## Cd₂CrO₄ (I4/mmm, tetragonal), 15 GPa
r2SCAN results
net magnetization: 0.29 Bohr magnetons per atom

## CaZrRh₂In₁₀ (Pmmm, orthorhombic), uniaxial strain ∥ [001]: -2.4%
PBE results
calculated E_gap: 0.00 eV

## V₃WO₈ (Cmmm, orthorhombic)
PBEsol results
calculated E_gap: 0.00 eV

## CuAl2-type FeSn₂, ferromagnetic
rSCAN results
density of electronic states g(E) within roughly 0.4 eV on either side of the Fermi level: 0.458 states/eV per atom
spin polarization near the Fermi level: -15.94 %
maximum local spin moment: 2.123 Bohr magnetons
experiment: FeSn2 (I4/mcm): ordered moment = 1.7 μB (for Fe, 5 K, magnetic structure in MAGNDATA)

## Mo2S3Se (P3m1), +3% uniaxial strain along [1-100]
PBE results
remark: doubtful: it includes the strain energy of another functional's geometry
total energy per atom referenced to zero strain: 1.007 meV/atom

## Al3GaP4 (P-43m), -1.5% uniaxial strain along [001]
PBEsol results
lowest zone-center optical phonon frequency (negative if imaginary): 111.6 cm-1
⟨ε_∞⟩: 8.885
n_avg (long-wavelength limit, mean over directions): 2.981

## HfZr3S8 (I-42m), at 1.5 GPa
r2SCAN results
volume: 20.6 Å3/atom

## anatase HfO2 (I41/amd)
PET-OMat-S+D3(BJ) (machine-learned potential) results
energy difference ΔE with respect to the fluorite structure: -38.48 meV/atom

## Zr₃C₂ (P6₃/mmc, hexagonal), 2 GPa
PET-OMat-S (machine-learned potential) results
volume: 15.8 Å3/atom

## Zr₂WMo₃N₆ (P3m1, trigonal)
PET-OMat-S (machine-learned potential) results
isotropic shear modulus μ (Hill approximation): 192.5 GPa
VRH-averaged elastic modulus E: 473.8 GPa
C11: 469.0 GPa
C12: 155.3 GPa
C13: 194.1 GPa
C33: 661.1 GPa

## InNbC₂ (P6₃mc, hexagonal), +2.4% (11-20) biaxial strain, out-of-plane dimension fixed
vdW-DF-C09 results
remark: doubtful
harmonic average of the effective mass of holes over crystal directions: 0.822 mₑ

## HfZr₅N₆ (P-6m2, hexagonal)
SCAN results
density of electronic states g(E) within roughly 0.4 eV on either side of the Fermi level: 0.257 states/eV per atom